DFT results

1. Hg4STe3 (No. 156): PET-MAD-S 1.6 (machine-learned potential) average volume per atom 33.2 Å³ per atom
2. HfZnF6 (No. 148): r2SCAN+D3(BJ) CBM effective mass 0.57 m_e
3. Li3TaSSe3 (R3m): HLE16 (remark: doubtful) hole conductivity effective mass (directional harmonic mean) 2.630 m_e
4. CdCsP (No. 194): PET-OMAD-S (machine-learned potential) Voigt–Reuss–Hill shear modulus 15.48 GPa, Young's modulus (Voigt–Reuss–Hill average) 38.81 GPa, elastic modulus C11 64.19 GPa, elastic modulus C12 28.54 GPa, elastic modulus C13 10.45 GPa, elastic modulus C33 31.48 GPa
5. zinc-blende ZnS (F-43m), +6.75% shear strain between [110] and [001]: BLYP+D3(BJ) low-frequency dielectric constant 9.0; vs experiment: unstrained ZnS (β, F-43m): static permittivity = 8.3
6. Zn2MgBeTe4 (No. 111): WC CBM effective mass 0.14 m_e
7. AlInMgO4 (No. 160): PET-MAD-S 1.6+D3(BJ) (machine-learned potential) compression modulus 175 GPa
8. Cd2Mg2KAs3 (No. 166): mBEEF hole conductivity effective mass (directional harmonic mean) 0.105 m_e
9. LuPO4 (lutetium orthophosphate) (No. 125): MACE-MPA-0+D3(BJ) (machine-learned potential) average volume per atom 10.4 Å³ per atom; vs experiment: LuPO4 (I41/amd): volume = 11.44 Å³/atom (298 K, diffraction)
10. LaBaNaI6 (No. 143): DFT (PBEsol) compression modulus 25 GPa
11. AlNb4C2P (No. 187): PET-MAD-S 1.6 (machine-learned potential) (remark: without LO-TO splitting) highest-frequency Γ mode without LO–TO splitting 589 cm^-1
12. PdTa2 (No. 139): DFT (r2SCAN) wavenumber of the lowest-lying optical phonon at the Brillouin zone centre (negative if imaginary) 94.89 cm^-1
13. L10 PtCo: PBEsol+DMFT long-time d-shell moment in the paramagnet (maximum over sites) 1.407 μ_B, max. d-shell μ_inst 1.850 μ_B, effective mass enhancement 3.273
14. Hg5SeTe4 (No. 160): DFT (PBEsol) calculated electronic band gap 0.00 eV
15. AuNi2Y3 (No. 123): HISS wavenumber of the lowest-lying optical phonon at the Brillouin zone centre (negative if imaginary) 46.05 cm^-1
16. Cd2Mg2SSe3 (No. 156), +2% biaxial strain in the (11-20) plane, other dimensions held: DFT (PBEsol) E(ε) − E(0) 7.192 meV/atom, average in-plane normal stress (+ tensile, − compressive) 2.115 GPa
17. HgMgO2 (No. 166), +2.4% uniaxial strain along [0001]: DFT (r2SCAN) average volume per atom 13.5 Å³ per atom
18. MoZrC2 (No. 160): DFT (r2SCAN) (remark: without LO-TO splitting) highest-frequency Γ mode without LO–TO splitting 699 cm^-1
19. AlYLaZn (No. 216): MS1 electronic DOS in a window of about ±0.2 eV centered on the Fermi energy 0.717 states/eV per atom, avg. Fermi velocity vF 3.341 10⁵ m/s
20. Ti4TaW3Al2 (P4mm): AM05 calculated electronic band gap 0.00 eV
21. ZnTe (zinc telluride) (No. 216), +1.5% shear strain between [110] and [001]: PET-OMAD-S (machine-learned potential) average lattice thermal conductivity at 300 K 25.59 W m-1 K-1, average lattice thermal conductivity of the isotopically pure crystal at 300 K 26.79 W m-1 K-1; vs experiment: unstrained ZnTe (cubic, F-43m): thermal conductivity = 0.18 W/(cm K) (300 K)
22. SnPb2Mg2S5 (No. 160), -2.4% uniaxial strain along [0001]: DFT (r2SCAN) E(ε) − E(0) 3.243 meV/atom, uniaxial stress σ (positive in tension) -1.875 GPa
23. Ca2La4Pd5Pt (I4/mmm): hybrid DFT (HSE06) formation energy from the elements -0.90 eV per atom
24. InHgPSe (No. 160): DFT (PBEsol) average volume per atom 26.9 Å³ per atom